DFT results

compound, space group, functional, result, experiment
Pd₆Ag₅Sn, P2/m, r²SCAN+SOC, density of states within about 0.4 eV of the Fermi energy 0.266 states/eV per atom, -
MnRhAs, P6₃mc, PET-OMat-S (machine-learned potential), bulk modulus 119 GPa, MnRhAs (P-62m): bulk modulus = 117.2 GPa (high-pressure X-ray diffraction)